DFT results

ordered GaSe0.5S0.5, neutral Ga vacancy (V(Ga)) (next to 1 Ga and 3 Se) in a sheet, calculated in a cell of 36 atoms / DFT (PBEsol) / total spin moment per cell: 1 Bohr magnetons / max. atomic spin moment m_s: 0.135 Bohr magnetons
zinc-blende InAs (F-43m), neutral As vacancy, 32-atom cell, As-rich / DFT (PBEsol) (remark: doubtful: it includes the strain energy of another functional's geometry) / E_f: 2.27 eV
SnGaCu6 (P-6m2, hexagonal), neutral H at an interstitial site (H(i)), 24-atom cell, μ_i = μ_i(pure element) / WC (remark: doubtful: it includes the strain energy of another functional's geometry) / E_f: 0.45 eV
Ta4NbWCN5 (Pm) / DFT (PBEsol) / DOS within ~0.4 eV of E_F: 0.143 states/eV per atom / Ta4Nb2CN5–Ta4W2CN5 mixing energy (Pm endmembers as reference): -37.30 meV atom⁻¹
gallium(III) phosphide (110), film thickness 11.6 Å / HSE06@PBE / ionisation energy: 5.75 eV [expt.: ionisation energy 5.95 eV ((110) face)]
Al3Ir (R-3m, rhombohedral) / DFT (PBEsol) / calculated energy gap: 0.00 eV
SiO2, (110) film, about 12 Å thick, with S for the outermost O / DFT (PBEsol) / E_vac − E_F: 3.93 eV
ordered In0.5Al0.5N (P3m1, trigonal), neutral O at an interstitial site (O(i)), calculated in a cell of 36 atoms / PBE0@PBE / calculated maximum gap around the Fermi energy: 2.836 eV / calculated energy gap between occupied and unoccupied states: 2.836 eV [expt.: In0.5Al0.5N (alloy, wurtzite, P63mc): optical gap 2.56 eV (film, sputtered on sapphire, degenerate n-type 10^20-10^21 cm-3, Burstein-Moss shifted)]
TaWS3Te (P3m1), Sb substituting for Ta, 1 in 4 / r2SCAN meta-GGA / DOS within ~0.4 eV of E_F: 0.266 states/eV per atom
Sn2WCrS8 (Pmm2), sheet, 2 layers / rev-vdW-DF2 / DOS within ~0.2 eV of E_F: 0.424 states/eV per atom
cubic Laves phase Ni2Zr / DFT (PBE) / DOS within ~0.4 eV of E_F: 1.068 states/eV per atom
Bi2Mg2Ca (P-3m1, trigonal) / r2SCAN meta-GGA / calculated E_g^dir: 1.165 eV
ordered WS0.5Se1.5 (Pmn2_1, orthorhombic), sheet, 3L / r²SCAN+D3(BJ) (remark: doubtful) / E_vac − E_CBM: 4.41 eV
SnNiCu2 (Cmcm, orthorhombic) / MACE-MPA-0 (machine-learned potential) / lowest ω_opt(Γ) (< 0 if imaginary): 71.63 1/cm
CrCoSi2 (P2_1, monoclinic) / DFT (PBE) / DOS within ~0.2 eV of E_F: 0.734 states/eV per atom / spin polarization around the Fermi energy: -16.42 % / max. atomic spin moment m_s: 0.443 Bohr magnetons
PbCdSSe (I-4m2, tetragonal) / revPBE (remark: doubtful: it includes the strain energy of another functional's geometry) / E_form: -0.45 eV atom⁻¹
Si2CGe (P3m1), As substituting for C (site 1 of 2), 1 in 8 / GFN1-xTB (tight binding) / DOS within ~0.4 eV of E_F: 0.111 states/eV per atom
ordered Sn0.25Si0.75C (P3m1, trigonal), Sc-for-Sn substitution (Sc(Sn)), at a (0001) biaxial strain of +1.5% (ordered structure's axes), site fraction 1/4 / rSCAN (remark: doubtful: it includes the strain energy of another functional's geometry) / ΔE_sub: -0.87 eV
NbAs (I41md), (110) surface, 6.1 Å film / optB88-vdW / E_vac − E_F: 3.90 eV
LaCl3 (P-3), Se substituting for Cl, 1 in 18 / DFT (PBEsol) (remark: doubtful: it includes the strain energy of another functional's geometry) / ΔE_sub: 3.03 eV
AgLi3PCl (11-20) (R3m, rhombohedral), film thickness 14.2 Å / HSE06@PBE / E_vac − E_CBM: 2.61 eV
TiTaAl4 (Amm2), (010) surface, 3.9 Å film / DFT (PBE) / E_vac − E_F: 4.16 eV
bismuth(III) telluride (R-3m, rhombohedral), sheet, 2L / HSE06@PBE / ionisation energy: 5.06 eV [expt.: Bi2Te3 (R-3m): ionisation energy 5.3 eV (photoemission threshold)]
karrooite (magnesium dititanate), (001)-oriented surface, film thickness 10.1 Å / SevenNet-0 (machine-learned potential) / surface energy per unit area: 1.02 J/m2
indium zinc sulfide (I4_1/amd, tetragonal), Li-for-Zn substitution (Li(Zn)), 1-in-4 replacement / DFT (PBE) (remark: doubtful: the moment doesn't fit the electron count, so bands are partly filled on this k-mesh) / total spin moment per cell: 0.875 Bohr magnetons / max. atomic spin moment m_s: 0.067 Bohr magnetons
GeAsSe (Pnna) / DFT-LDA / calculated energy gap: 1.18 eV
iron orthoniobate (Cmmm, orthorhombic) / SevenNet-0 (machine-learned potential) (remark: not the ground state) / volume: 11.6 A^3/atom [expt.: FeNbO4 (P2/c): volume 10.82 Å³/atom (diffraction)]
SnCSi6 (11-20) (R3m, rhombohedral), film thickness 11.2 Å / DFT (PBEsol) / surface energy per unit area: 0.90 J/m2
orthorhombic PtSi (Pnma), (100) surface, 11.2 Å film / DFT (PBEsol) / mean nearest-neighbor separation: 2.391 Å / film thickness (nucleus to nucleus): 10.13 Å / minimum atomic pair distance r_min: 2.348 Å
Bi4PO4Cl (C2/m, monoclinic) / DFT (PBE) / incompressibility: 47 GPa
L21 Zn2AgAu / revTPSS / DOS within ~0.4 eV of E_F: 0.251 states/eV per atom
Sr2CaO3 (P-3m1), neutral Ca vacancy, under -2.4% of biaxial strain in the (0001) plane ({111} on the underlying cubic axes), 24-atom cell / DFT (PBE) / total spin moment per cell: 2 Bohr magnetons / max. atomic spin moment m_s: 0.216 Bohr magnetons